DFT results

Task: estimate the r2SCAN result for La4Se3SCl4 in Pm (remark: without LO-TO splitting).
Answer: maximum zone-center phonon frequency (no LO-TO splitting) 244 1/cm

Q: What does r2SCAN give for Cu6PtIrRh4 in Cm?
A: The average volume per atom is 12.9 Å³ per atom.

Q: What does SevenNet-l3i5 (machine-learned potential) give for ScHf3P4 in P3m1?
A: The average volume per atom is 18.3 Å³ per atom.

Q: What does rMS-RPBEl give for orthorhombic osmium diboride in Pmmn (at 1.5 GPa)?
A: The average volume per atom is 9.1 Å³ per atom.
Experimentally, OsB2 (Pmmn) at ambient pressure has a volume of 9.14 Å³/atom (diffraction).

Q: What does HSE06 give for Au5Cu4 in I4/mmm (remark: doubtful: it relaxed to a cell whose proportions differ from the given one's by over 8%)?
A: The theoretical bandgap is 0.00 eV.

Q: What does r2SCAN give for Mg3Zn3S2Te4 in P3m1?
A: The density is 4.232 g/cm³, the mean distance to the closest neighbouring atom is 2.549 Å, the a-axis lattice constant is 4.258 Å, the lattice parameter c is 21.08 Å and the average Mg-site bond length (4 nearest neighbors) is 2.661 Å.

Q: What does r²SCAN+rVV10 give for Ga4PAs2Sb in Amm2 (remark: doubtful: the gap is so narrow that the bands may be inverted)?
A: The orientationally averaged effective hole mass (harmonic average) is 0.102 m₀.

Q: What does r2SCAN give for WPd3 in I4/mmm (+2% uniaxial strain along [110])?
A: The average transverse strain is -0.628 %.

Q: What does PBEsol+D3(BJ)+U give for EuMg2As2 in P-3m1 (-1.5% biaxial strain in the (0001) plane, other dimensions held)?
A: The net magnetization is 1.40 μ_B/atom.

Task: estimate the PET-OMat-S (machine-learned potential) result for Au2Pd3Sr in P6/mmm.
Answer: stiffness matrix element C44 41.47 GPa, Hill-averaged Poisson ratio 0.316, longitudinal sound speed in the polycrystalline material 3.755 km/s, speed of sound (shear waves, polycrystal) 1.946 km/s and Θ_D (elastic) 238.3 K

Task: estimate the PBEsol result for In3MgBa in I-4m2.
Answer: ΔE_f -0.40 eV per atom

Task: estimate the LDA result for RuCaO4F in C2/m.
Answer: net magnetization 0.12 μ_B/atom

Q: What does PET-OMAD-S+D3(BJ) (machine-learned potential) give for MgCaPCl in R-3m?
A: The ΔE_f is -1.58 eV per atom.

Q: What does PET-MAD-S 1.6 (machine-learned potential) give for cubic tin dioxide in Pa-3 (+0.75% shear strain between [110] and [001])?
A: The E_strain is 0.228 meV per atom and the shear component of the stress tensor is 0.907 GPa.

Q: What does HSE06 give for ZnCdMgTe2Se in C2?
A: The theoretical min. direct gap is 2.116 eV.

Task: estimate the SevenNet-0 (machine-learned potential) result for Ni2PtMo in I4/mmm (remark: doubtful: it relaxed to a cell whose proportions differ from the given one's by over 8%).
Answer: Voigt–Reuss–Hill shear modulus 55.75 GPa, VRH Young's modulus 154.8 GPa, total energy with respect to the I-4m2 structure -22.10 meV per atom, Hill-averaged Poisson ratio 0.388, longitudinal sound speed in the polycrystalline material 4.846 km/s and speed of sound (shear waves, polycrystal) 2.071 km/s

Q: What does PBEsol give for Be2GePbP4 in I-4?
A: The theoretical bandgap is 0.00 eV.

Task: estimate the GFN1-xTB (tight binding) result for ScB3N4 in P-4m2.
Answer: average volume per atom 7.1 Å³ per atom

Task: estimate the MS1 result for Cs2NaCdF6 in Fm-3m (+3.6% biaxial strain in the (001) plane).
Answer: average volume per atom 19.3 Å³ per atom

Q: What does GFN1-xTB (tight binding) give for r-boron nitride in R3m (-1.5% uniaxial strain along [11-20])?
A: The E_strain is 5.136 meV per atom and the uniaxial tensile stress (negative in compression) is -11.93 GPa.

Q: What does PET-OMat-S (machine-learned potential) give for ZrSi2C3 in Imm2?
A: The wavenumber of the lowest-lying optical phonon at the Brillouin zone centre (negative if imaginary) is 182.0 1/cm.

Q: What does TASK give for GaIn2AgF6 in P-3m1 (remark: doubtful)?
A: The orientationally averaged effective hole mass (harmonic average) is 1.717 m₀.

Q: What does PBEsol give for FeRhTa in P6_3/mmc?
A: The theoretical bandgap is 0.00 eV.

Task: estimate the PBEsol result for SnMg2S3O in Cm (remark: without LO-TO splitting).
Answer: maximum zone-center phonon frequency (no LO-TO splitting) 558 1/cm

Task: estimate the PBEsol result for NbTaHfC2 in Imm2 (-1% biaxial strain in the (001) plane).
Answer: average volume per atom 13.3 Å³ per atom

Task: estimate the HSE06 result for TaVPt2Al2 in P-4m2.
Answer: theoretical bandgap 0.52 eV

Q: What does LDA give for Ca2PBr in R-3m (remark: without LO-TO splitting)?
A: The maximum zone-center phonon frequency (no LO-TO splitting) is 274 1/cm.

Q: What does PBE0 give for MnBa2TeO6 in Fm-3m (+0.75% biaxial strain in the (001) plane) (remark: not the ground state)?
A: The theoretical bandgap is 2.97 eV.

Q: What does SevenNet-0 (machine-learned potential) give for CuLuOTe in P4/nmm?
A: The stiffness matrix element C44 is 14.74 GPa, the Hill-averaged Poisson ratio is 0.357, the longitudinal sound speed in the polycrystalline material is 3.615 km/s, the speed of sound (shear waves, polycrystal) is 1.704 km/s and the Θ_D (elastic) is 216.8 K.

Q: What does LDA give for wurtzite boron phosphide in P6_3mc?
A: The wavenumber of the lowest-lying optical phonon at the Brillouin zone centre (negative if imaginary) is 213.0 1/cm.

Task: estimate the PBEsol result for Ag2MgCa3 in P4/mmm.
Answer: ΔE_f -0.22 eV per atom

Task: estimate the r2SCAN result for Ag2PdNiO4 in P2/m (+2% biaxial strain in the (001) plane).
Answer: E_strain 5.737 meV per atom and avg. in-plane stress (+ = tension) 3.614 GPa